* rhombohedral ordered Mg₀.₇₅Zn₀.₂₅O [R-3m, No. 166], external pressure of 6 GPa: rigid-ion Morse (force field) cell volume per atom 9.1 A^3/atom
* monoclinic HfSi₅C₃Ge₃ [Pm, No. 6]: PET-OMat-S (machine-learned potential) cell volume per atom 15.6 A^3/atom
* tetragonal ordered CdS₀.₅Se₀.₅ [P-4m2, No. 115]: r2SCAN+D3(BJ) cell volume per atom 26.6 A^3/atom
* tetragonal ordered Ga₀.₅Al₀.₅Bi [P-4m2, No. 115]: GGA-PBE cell volume per atom 33.5 A^3/atom
* orthorhombic ordered Ta₀.₅Nb₀.₅P [Imm2, No. 44], under uniaxial strain of +1% in the [100] direction: GGA-PBEsol cell volume per atom 15.6 A^3/atom
* cubic WTl₂Cl₆ [Fm-3m, No. 225]: GGA-PBEsol cell volume per atom 25.1 A^3/atom
* hexagonal NaPd₂ [P6₃/mmc, No. 194], biaxially strained by -2.4% in the (0001) plane: GGA-PBE cell volume per atom 17.7 A^3/atom
* tetragonal NiPtCo₂Fe₂ [P4mm, No. 99], biaxially strained by -2.4% in the (001) plane: GGA-PBE cell volume per atom 12.0 A^3/atom
* orthorhombic GaBNP [Pmm2, No. 25]: r2SCAN+rVV10 cell volume per atom 16.4 A^3/atom
* Ga3AlP4 [Cm], -2% biaxial strain in the (010) plane: GFN1-xTB (tight binding) cell volume per atom 21.6 A^3/atom
* Sc4InN5 [R-3m], -1% biaxial strain in the (0001) plane: LDA cell volume per atom 11.0 A^3/atom
* CaZn2P2 [P-3m1]: LDA cell volume per atom 18.0 A^3/atom; vs observed: volume 19.31 Å³/atom (diffraction)
* rhombohedral BiCd₃O₈ [R-3m, No. 166]: GGA-PBEsol cell volume per atom 17.4 A^3/atom
* NbMo [Cmm2]: LAK cell volume per atom 17.5 A^3/atom
* Pd [Fm-3m]: GFN1-xTB (tight binding) cell volume per atom 15.8 A^3/atom; vs observed: volume 14.75 Å³/atom (diffraction)
* Sn2SiGeO8 [P1], +1.6% biaxial strain in the (010) plane: PET-MAD-S 1.6 (machine-learned potential) cell volume per atom 18.3 A^3/atom
* WVO4 [Cmmm], spins alternating (110) planes: GGA-PBE cell volume per atom 10.8 A^3/atom
* rhombohedral ordered InP₀.₅Sb₀.₅ [R3m, No. 160], biaxially strained by -1% in the (0001) plane: PET-OMat-S (machine-learned potential) cell volume per atom 30.9 A^3/atom
* rhombohedral Pd₂KO₃ [R-3m, No. 166], biaxially strained by -1% in the (0001) plane: PET-OMat-S (machine-learned potential) cell volume per atom 17.1 A^3/atom; vs observed: unstrained Pd2KO3 (R-3m): volume 16.66 Å³/atom (293 K, diffraction)
* stannite ZnCu₂GeTe₄, under uniaxial strain of +1.5% in the [001] direction: GGA-PBEsol cell volume per atom 26.7 A^3/atom
* hexagonal AgMo [P-6m2, No. 187]: EAM (force field) cell volume per atom 17.4 A^3/atom
* TaNSe [P21/c], -0.8% uniaxial strain along [010]: PET-MAD-S 1.6 (machine-learned potential) cell volume per atom 14.7 A^3/atom
* Zr3TiO8 [I-42m], -0.75% biaxial strain in the (001) plane: MACE-MPA-0 (machine-learned potential) cell volume per atom 11.4 A^3/atom
* monoclinic PbGeSiO₆ [P2, No. 3]: GGA-PBE cell volume per atom 18.2 A^3/atom
* tetragonal Mo₂Ti₂CN [I-4m2, No. 119]: PET-OMat-S (machine-learned potential) cell volume per atom 12.8 A^3/atom
* tetragonal Mo₂NbTa₂C₅ [I4/mmm, No. 139], biaxially strained by -1% in the (001) plane: PET-OMat-S (machine-learned potential) cell volume per atom 10.8 A^3/atom
* rhombohedral Ni₃BiLi₄O₈ [R-3m, No. 166]: PBE+U cell volume per atom 9.8 A^3/atom
* HfTlAlAs2 [P-4m2]: GGA-PBE cell volume per atom 27.9 A^3/atom
* rhombohedral Zr₃SiO₈ [R-3m, No. 166]: GGA-PBEsol cell volume per atom 10.1 A^3/atom
* hexagonal VZrN₂ [P-6m2, No. 187]: GGA-PBE cell volume per atom 10.4 A^3/atom
* cubic MnV [Pm-3m, No. 221]: PET-OMat-S (machine-learned potential) cell volume per atom 11.9 A^3/atom; vs observed: volume 12.19 Å³/atom (diffraction)
* NbMoSe2Te2 [P-6m2], at 4.5 GPa: vdW-DF-cx cell volume per atom 21.6 A^3/atom